Simulation summary

When ordered Cd0.75Hg0.25S0.5Te0.5 (No. 156) (+1% strain applied along the [0001] axis) is calculated with r²SCAN, the lattice parameter a is 4.384 Å, the c-axis lattice parameter is 14.57 Å, the density ρ is 5.869 g/cm³, the average nearest-neighbor distance is 2.633 Å, the shortest Cd–X distance (X in the first shell) is 2.550 Å and the d_max from Cd to its first coordination shell is 2.858 Å.

We ran r²SCAN on cotunnite (plumbous chloride) (No. 62) and found that its lattice parameter a is 7.659 Å, its lattice parameter b is 4.549 Å, its c-axis lattice parameter is 9.163 Å, its density ρ is 5.785 g/cm³, its average nearest-neighbor distance is 2.857 Å and its shortest Pb–X distance (X in the first shell) is 2.835 Å. When it is measured, a = 7.608, b = 4.525, c = 9.03 Å (on the paper's own axes) and the density is 5.91 g/cm³ (cotunnite).

We ran r²SCAN on Zn4CdMgTe6 (No. 25) and found that its lattice parameter a is 4.403 Å, its lattice parameter b is 4.404 Å, its c-axis lattice parameter is 18.86 Å, its density ρ is 5.285 g/cm³ and its average nearest-neighbor distance is 2.683 Å.

We ran r²SCAN on ordered Rb0.5K0.5LiSe (No. 99) ((110) in-plane biaxial strain of +1.5%) and found that its lattice parameter a is 4.574 Å, its c-axis lattice parameter is 7.514 Å, its density ρ is 3.131 g/cm³, its average nearest-neighbor distance is 2.909 Å, its shortest Rb–X distance (X in the first shell) is 3.426 Å and its d_max from Rb to its first coordination shell is 3.521 Å.

When CuAuCo (No. 156) ((11-20) in-plane biaxial strain of +1%) is calculated with r²SCAN, the lattice parameter a is 2.725 Å, the c-axis lattice parameter is 6.560 Å, the density ρ is 12.69 g/cm³, the average nearest-neighbor distance is 2.579 Å, the shortest Cu–X distance (X in the first shell) is 2.525 Å and the d_max from Cu to its first coordination shell is 2.789 Å.

We ran r²SCAN on perite (BiPbO2Cl) and found that its lattice parameter a is 5.649 Å, its lattice parameter b is 12.50 Å, its c-axis lattice parameter is 5.592 Å, its density ρ is 8.136 g/cm³ and its average nearest-neighbor distance is 2.481 Å. As measured, it has a = 5.627, b = 12.425, c = 5.575 Å (diffraction, on the paper's own axes) and a density of 8.16 g/cm³ (perite).

We ran rVV10 on GeSeTe (No. 11) and found that its lattice parameter a is 6.144 Å, its lattice parameter b is 3.983 Å, its c-axis lattice parameter is 7.222 Å, its density ρ is 5.388 g/cm³, its average nearest-neighbor distance is 2.713 Å and its average distance from Ge to its 6 nearest neighbors is 2.924 Å. In experiments on GeSeTe (β), the density is 5.2 g/cm³ (after shock compression).

When AuScGe (No. 186) (+0.5% strain applied along the [11-20] axis) is calculated with GGA-PBEsol, the lattice parameter a is 4.307 Å, the c-axis lattice parameter is 6.781 Å, the density ρ is 9.554 g/cm³, the average nearest-neighbor distance is 2.659 Å, the shortest Ge–X distance (X in the first shell) is 2.576 Å and the d_max from Ge to its first coordination shell is 3.205 Å. Experiment gives unstrained AuScGe (P63mc) a = 4.308, c = 6.846 Å (X-ray diffraction).